Computed values

[PW91] MnWF6 (space group R-3), +0.8% biaxial strain in the (0001) plane: magnetization M = 0.38 μB per atom
[Tersoff (force field)] silicon dioxide (SiO2) (space group #180), +1% uniaxial strain along [0001]: volume per atom = 14.3 Å³/atom [experimental value: unstrained SiO2 (P6222): volume 13.23 Å³/atom (diffraction)]
[GFN1-xTB (tight binding)] 2H-gallium(III) arsenide, +3.6% uniaxial strain along [0001], other dimensions held: strain-induced change in total energy = 10.65 meV atom⁻¹, uniaxial stress (tension positive) = 3.758 GPa
[r²SCAN] LaYAl2O6 (space group #121): calculated band gap E_g = 4.18 eV